Simulation summary

Compound, Symmetry, Case, Method, Remark, Result, expt.
Zr₃GeO, Cmcm, -, r²SCAN with the coupling to phonons, -, "Sommerfeld coefficient γ in r2SCAN, with any correction for spin-orbit coupling 5.46 mJ/(mol K²)", -
Ni₄TiSc₃, P4/mmm, -, "r²SCAN, from the optical spectrum", -, plasma energy of the free electrons 4.84 eV, -
Sb₂TeSe₂, C2/m, -, strained cells' stresses (r²SCAN+rVV10), -, "longitudinal modulus, as AMSET was given it 47 GPa", -
AlTcHf₂, P4/mmm, -, r²SCAN, -, density 11.18 g/cm³; energy above competing phases -7 meV/atom; cohesive energy 6.23 eV/atom; states at Fermi level 0.24 per eV per atom, -
W₄Gd₂O₁₅, P2₁/c, -, "r²SCAN+U+rVV10, with HSE06's ε∞", -, "highest vibration at Γ, with the longitudinal shift 1017 cm⁻¹; total width of the hyperbolic ranges 338 cm⁻¹", -
Mn₃Mo₃C, Fd3̄m, -, r²SCAN, -, largest atomic moment 3.10 μB; magnetisation 0.37 T; size of the spin polarisation at Fermi level 14 %, -
NbFeSi, Pnma, -, r²SCAN+rVV10, -, ratio of the second-greatest to the greatest of the three principal plasma energies 0.98; share of sunlight that a flat surface absorbs 44 %; transmittance of daylight through a film 10 nm thick 22 %; plasmonic quality −ε1/ε2 at 633 nm 0.00; reflectance at 633 nm 53 %; contrast of the reflectance between polarisations at 633 nm 6 points, -
double perovskite WCaSr₂O₆, P2₁/c, -, r²SCAN+rVV10, -, volume 13.7 Å³/atom, "volume = 13.84 Å³/atom (293 K, diffraction)"
Mo₄Tm₄O₁₁, Pbam, -, r²SCANh, -, density 8.96 g/cm³; energy above competing phases -46 meV/atom, -
Cd2ZnS3, Imm2, (132) surface, r²SCAN, -, surface energy 0.48 J/m2, -
rock-salt tantalum(III) nitride(311), -, -, r²SCAN, perhaps lowered by a distortion, surface energy 1.20 J/m2, -
IrFeSr₄O₈, Cmmm, -, r²SCAN, -, density 6.25 g/cm³; energy above competing phases 6 meV/atom; cohesive energy 5.34 eV/atom, -
ZnCuAgGeTe₄, I4̄, -, r²SCAN+rVV10, -, density 6.00 g/cm³; energy above competing phases 25 meV/atom; cohesive energy 3.06 eV/atom, -
Sn₃SrS₄, Pm, -, "an independent-particle absorption spectrum (r²SCAN, shifted to HSE06's gap)", -, theoretical height of the onset of absorption above the band gap 0.03 eV, -
Ga₃MgPr, Cmcm, -, r²SCAN, -, volume 21.9 Å³/atom, -
Fe9Ti7O24, P1, -, r²SCAN+U, -, bulk modulus 189 GPa, -
barium cadmium tantalate, P3̄m1, -, r²SCANh, -, static dielectric constant 42.1, -
CuHfGe₂, P4/nmm, -, "Ziman's formula (on r²SCAN's electron-phonon coupling, with PBEsol's spin-orbit correction)", -, rise of the phonon-limited resistivity with temperature at 300 K 0.362 % per K, -
Sc₃SbSe₂, P3̄m1, -, r²SCAN, -, width of the hyperbolic range of photon energy 0.00 eV; chroma C* 8; lightness L* 64; redness a* 3; yellowness b* 7; least plasma energy over polarisations 3.30 eV, -
Al₂TeS₂, I4₁md, -, r²SCAN+rVV10, -, density 3.24 g/cm³; energy above competing phases -8 meV/atom; cohesive energy 4.25 eV/atom, -
scheelite-type CaMoO4, I41/a, -, HSE06, -, theoretical band gap 4.89 eV, "band gap = 3.87 eV (powder, optical band gap)"
HgMg₂S₃, Cmc2₁, "temperature: 600, bands: hse06, carriers: electrons, doping: 19", r²SCAN's bands fitted to HSE06's (with spin-orbit coupling), -, "band gap of the bands used, in HSE06 with spin-orbit coupling 3.00 eV", -
In₄La₃Ge(310), I4/mcm, -, r²SCAN+rVV10, -, surface energy 1.06 J/m2, -
Zr₈O₂N₃, C2/m, -, "phonons alone in r²SCAN, at 300 K", -, mean free path of electrons at 300 K in r2SCAN 2.8 nm, -